Calculated properties

At the HSE06 level, GaNa2H5 (space group P4/mmm) shows a density of 2.030 g/cc, an average distance from each atom to its closest neighbor of 1.949 Å, a unit-cell edge length a of 5.354 Å, a c-axis length of 3.446 Å and an avg. NN distance at the Ga site (6 neighbors) of 1.744 Å.
At the HSE06 level, BiCd2AcO6 (space group R3) (ordered, space group R3, 40% unlike pairs) shows a density of 8.334 g/cc, an average distance from each atom to its closest neighbor of 2.163 Å, a unit-cell edge length a of 5.931 Å and a c-axis length of 29.70 Å.
At the r²SCAN level, W2RuPt9 (space group P4/mmm) shows a density of 20.29 g/cc, an average distance from each atom to its closest neighbor of 2.725 Å, a unit-cell edge length a of 3.945 Å, a c-axis length of 11.69 Å and an avg. NN distance at the Ru site (12 neighbors) of 2.797 Å.
According to r²SCAN, HgCu2Sc3 (space group P4/mmm) has a density of 6.955 g/cc, an average distance from each atom to its closest neighbor of 2.847 Å, a unit-cell edge length a of 3.284 Å, a c-axis length of 10.24 Å and an avg. NN distance at the Hg site (8 neighbors) of 3.028 Å.
At the r²SCAN level, LaAgRb2Cl6 (space group Fm-3m) (biaxially strained by -0.75% in the (110) plane) shows a density of 3.252 g/cc, an average distance from each atom to its closest neighbor of 2.914 Å, a minimum first-shell coordination distance d_min of Ag of 2.662 Å, a distance from silver to the furthest atom in its first coordination sphere of 2.703 Å and an out-of-plane strain normal to (110) of 0.998 %.
At the r²SCAN level, ScBi2Sb (space group Cmc21) shows a density of 8.754 g/cc, an average distance from each atom to its closest neighbor of 3.052 Å, a unit-cell edge length a of 4.130 Å, a b lattice parameter of 10.59 Å, a c-axis length of 10.14 Å and an avg. NN distance at the Sc site (9 neighbors) of 3.131 Å.
At the HSE06 level, InBiO3 (space group Pcca) shows a density of 7.790 g/cc, an average distance from each atom to its closest neighbor of 2.088 Å, a unit-cell edge length a of 5.545 Å, a b lattice parameter of 5.440 Å, a c-axis length of 10.51 Å and an avg. NN distance at the In site (4 neighbors) of 2.067 Å.
At the r²SCAN level, Cu2ZnSnS4 (space group Aem2) shows a density of 4.548 g/cc, an average distance from each atom to its closest neighbor of 2.296 Å, a unit-cell edge length a of 7.683 Å, a b lattice parameter of 7.746 Å, a c-axis length of 10.78 Å and an avg. NN distance at the Zn site (4 neighbors) of 2.359 Å. Experiment gives Cu2ZnSnS4 (tetragonal) a density of 4.49 g/cm³ (directly measured).
According to r²SCAN, cubic MnLaO3 has a density of 6.777 g/cc, an average distance from each atom to its closest neighbor of 2.111 Å, a unit-cell edge length a of 3.899 Å and an avg. NN distance at the Mn site (6 neighbors) of 1.949 Å. Measurements on MnLaO3 (Pnma) find a density of 6.57 g/cm³.
At the PBEsol level, Dy6Al2O (space group Fm-3m) shows a density of 8.236 g/cc, an average distance from each atom to its closest neighbor of 2.571 Å, a unit-cell edge length a of 9.446 Å and a mean first-shell distance at the Dy site of 2.352 Å.
At the r²SCAN level, Ru7RhNi2 (space group P3m1) shows a density of 11.83 g/cc, an average distance from each atom to its closest neighbor of 2.584 Å, a unit-cell edge length a of 2.682 Å, a c-axis length of 20.90 Å and an avg. NN distance at the Rh site (12 neighbors) of 2.681 Å.
According to r²SCAN, ZrPdCoSi2 (space group F222) (F222 site ordering) has a density of 7.164 g/cc, an average distance from each atom to its closest neighbor of 2.398 Å, a unit-cell edge length a of 5.390 Å, a b lattice parameter of 9.984 Å and a c-axis length of 16.16 Å.
According to r²SCAN+D3(BJ), SbS2 (space group Pa-3) has a density of 4.640 g/cc, an average distance from each atom to its closest neighbor of 2.631 Å, a unit-cell edge length a of 6.432 Å and a min. NN distance for Sb of 2.631 Å.
According to r²SCAN, Mg2Na2AsP (space group P-4m2) has a density of 2.542 g/cc, an average distance from each atom to its closest neighbor of 2.760 Å, a unit-cell edge length a of 4.524 Å, a c-axis length of 6.400 Å and an avg. NN distance at the Mg site (10 neighbors) of 3.028 Å.
At the HSE06+D3 level, C6H3Cl3 (space group C2/c) shows a density of 1.645 g/cc, an average distance from each atom to its closest neighbor of 1.315 Å, a unit-cell edge length a of 9.538 Å, a b lattice parameter of 11.36 Å, a c-axis length of 7.213 Å and an interaxial angle β in the conventional cell of 110.4 °.
At the r²SCAN level, Zn12Mo (space group Im-3) shows a density of 7.427 g/cc, an average distance from each atom to its closest neighbor of 2.674 Å, a unit-cell edge length a of 7.329 Å and an avg. NN distance at the Mo site (12 neighbors) of 2.674 Å.
According to PBEsol, Co7W (space group Fm-3m) (biaxially strained by +2% in the (001) plane) has a density of 11.24 g/cc, an average distance from each atom to its closest neighbor of 2.480 Å, a minimum first-shell coordination distance d_min of W of 2.480 Å, a distance from tungsten to the furthest atom in its first coordination sphere of 2.536 Å and an out-of-plane strain normal to (001) of -2.564 %.
According to r²SCAN, PtAl2SrO6 (space group R-3) has a density of 5.530 g/cc, an average distance from each atom to its closest neighbor of 1.960 Å, a unit-cell edge length a of 5.019 Å, a c-axis length of 17.86 Å and an avg. NN distance at the Al site (3 neighbors) of 1.879 Å.
According to HSE06, Ga2BaGeO6 (space group R3) (ordered, space group R3, 67% unlike pairs) has a density of 5.306 g/cc and an average distance from each atom to its closest neighbor of 1.993 Å.
According to r²SCAN+D3(BJ), SbTeSe4 (space group C2/c) has a density of 5.829 g/cc, an average distance from each atom to its closest neighbor of 2.791 Å, a unit-cell edge length a of 13.43 Å, a b lattice parameter of 7.774 Å, a c-axis length of 12.54 Å and an interaxial angle β in the conventional cell of 100.4 °.
According to r²SCAN, Au2Ag6As (space group Immm) has a density of 11.74 g/cc, an average distance from each atom to its closest neighbor of 2.869 Å, a unit-cell edge length a of 2.869 Å, a b lattice parameter of 8.700 Å, a c-axis length of 12.65 Å and an avg. NN distance at the As site (12 neighbors) of 2.929 Å.
According to HSE06, AuAgCs6S2 (space group P-6m2) has a density of 3.420 g/cc, an average distance from each atom to its closest neighbor of 3.487 Å, a unit-cell edge length a of 8.708 Å, a c-axis length of 8.622 Å and an avg. NN distance at the S site (6 neighbors) of 3.271 Å.
At the r²SCAN level, In5Sb3As2 (space group C2) shows a density of 5.583 g/cc, an average distance from each atom to its closest neighbor of 2.709 Å, a unit-cell edge length a of 14.23 Å, a b lattice parameter of 6.381 Å, a c-axis length of 10.07 Å and an interaxial angle β in the conventional cell of 134.9 °.
At the r²SCAN level, V2Cu3Ni3 (space group Pmmm) shows a density of 8.234 g/cc, an average distance from each atom to its closest neighbor of 2.500 Å, a unit-cell edge length a of 3.389 Å, a b lattice parameter of 3.682 Å, a c-axis length of 7.573 Å and an avg. NN distance at the Cu site (12 neighbors) of 2.567 Å.
According to PBEsol, Ag (space group Fm-3m) has a density of 10.77 g/cc, an average distance from each atom to its closest neighbor of 2.866 Å, a unit-cell edge length a of 4.053 Å and an avg. NN distance at the Ag site (12 neighbors) of 2.866 Å. Experiment gives it a density of 10490 kg/m³, or 10.49 g/cm³ (>99% pure) and a = 4.085 Å (fcc).
According to HSE06, HgLiFrTe2 (space group I-4m2) has a density of 6.485 g/cc, an average distance from each atom to its closest neighbor of 3.110 Å, a unit-cell edge length a of 4.680 Å, a c-axis length of 16.04 Å and an avg. NN distance at the Te site (4 neighbors) of 2.875 Å.
According to r²SCAN, Ga7AlP4Sb4 (space group R3m) has a density of 4.771 g/cc, an average distance from each atom to its closest neighbor of 2.448 Å, a unit-cell edge length a of 4.104 Å, a c-axis length of 80.62 Å and an avg. NN distance at the Sb site (4 neighbors) of 2.593 Å.
According to PBEsol, InSb (space group R-3m) has a density of 7.136 g/cc, an average distance from each atom to its closest neighbor of 3.019 Å, a unit-cell edge length a of 4.264 Å, a c-axis length of 10.49 Å and an avg. NN distance at the In site (3 neighbors) of 3.019 Å. In experiments on InSb (zincblende, F-43m), the density is 5774 kg/m³ (300 K).
At the r²SCAN level, VPd3 (space group Pm-3m) (+4.5% uniaxial strain along [001]) shows a density of 10.35 g/cc, an average distance from each atom to its closest neighbor of 2.708 Å, a minimum first-shell coordination distance d_min of Pd of 2.708 Å, a distance from palladium to the furthest atom in its first coordination sphere of 2.787 Å and an average lateral strain of -1.215 %.
According to r²SCAN, CsCl-type MnRh has a density of 9.465 g/cc, an average distance from each atom to its closest neighbor of 2.620 Å, a unit-cell edge length a of 3.025 Å and an avg. NN distance at the Mn site (8 neighbors) of 2.620 Å. In experiments on MnRh (Pm-3m), a = 3.051 Å (β (CsCl type), quenched from 900/550 °C).
At the r²SCAN level, AuAlF6 (space group R-3) shows a density of 5.846 g/cc, an average distance from each atom to its closest neighbor of 1.848 Å and a unit-cell edge length a of 4.930 Å.
At the r²SCAN level, Al6Pd2CaSr (space group Amm2) shows a density of 4.114 g/cc, an average distance from each atom to its closest neighbor of 2.661 Å, a unit-cell edge length a of 6.066 Å, a b lattice parameter of 6.067 Å, a c-axis length of 11.02 Å and an avg. NN distance at the Pd site (5 neighbors) of 2.525 Å.